Compound & Space group & System & Theory & Remark & Result & measured \\
\hline
trirutile ZnSb$_{2}$O$_{6}$ & - & geometry: r2SCAN & r2SCAN's gap plus its shift to 300 K, by PBEsol's harmonic phonons, and in part a learned potential's expansion of a structure that it relaxed and DFT didn't & - & calculated VBM–CBM gap 1.26 eV & band gap 3.38 eV (tri-rutile, single crystal, optical absorption) \\
RuIn$_{3}$ & P4$_{2}$/mnm & - & PBE & - & E$_{form}$ -0.14 eV/atom & - \\
Th$_{3}$Si$_{2}$ & P4/mbm & - & vdW-DF3-opt2 & - & unit-cell parameter a 7.816 Å; lattice constant c 4.133 Å & a = 7.835, c = 4.154 Å (tetragonal) \\
RhAs$_{3}$ & Im$\bar{3}$ & - & PBE+D3 & - & unit-cell parameter a 8.473 Å & a = 8.443 Å (skutterudite, 298 K) \\
K3SmAs2S8 & #15 & - & B3LYP & 4f levels left out & calculated minimum direct band gap 3.28 eV & band gap 2.2 eV (UV/vis/NIR spectroscopy) \\
Ru$_{2}$VGe & Fm$\bar{3}$m & - & PBEsol & in its own antiferromagnetic order & magnetic moment per atom 0.00 μB/atom & - \\
Li$_{2}$WO$_{3}$(TeO$_{3}$) & P2$_{1}$/c & - & rVV10 & - & volume 12.4 A^3/atom & volume 12.21 Å³/atom (293 K, diffraction) \\
B1 BaSe & - & - & PBE & - & maximum Gamma-point phonon wavenumber with the LO-TO correction 164 cm-1; zone-center LO phonon frequency 164 cm-1 & zone-centre LO phonon 156 cm⁻¹ \\
α-P4S3 & Pnma & - & RPBE & it relaxed far from the starting structure & unit-cell parameter a 13.433 Å; b-axis lattice constant 12.234 Å; lattice constant c 16.225 Å & a = 10.456, b = 9.548, c = 13.625 Å (diffraction, on the paper's own axes) \\
CeRh$_{3}$ & Pm$\bar{3}$m & - & HSE06+D3 & - & unit-cell parameter a 3.947 Å & a = 4.023 Å (Cu3Au type) \\
cubic diamond (C) & - & - & OFR2 & - & second-order elastic constant C$_{33}$ 1046 GPa; second-order elastic constant C$_{44}$ 556 GPa; second-order elastic constant C$_{66}$ 556 GPa & C44 578 GPa (diamond, single crystal, 298 K, adiabatic) \\
Na$_{2}$Ti$_{2}$As$_{2}$O & I4/mmm & - & HSEsol & - & volume 17.5 A^3/atom & - \\
hexagonal InGaO3 & P63/mmc & - & LAK & - & unit-cell parameter a 3.355 Å; lattice constant c 12.133 Å & a = 3.31, c = 12.039 Å (diffraction) \\
chalcopyrite ZnGeP$_{2}$ & - & - & B3LYP & - & E$_{form}$ -0.30 eV/atom & formation enthalpy -96.7 kJ/mol \\
AgTaO$_{3}$ & R3c & - & vdW-DF3-opt2 & - & E$_{form}$ -2.16 eV/atom & - \\
anduoite (RuAs$_{2}$) & - & - & BEEF-vdW & - & volume 17.4 A^3/atom & volume 16.61 Å³/atom (diffraction) \\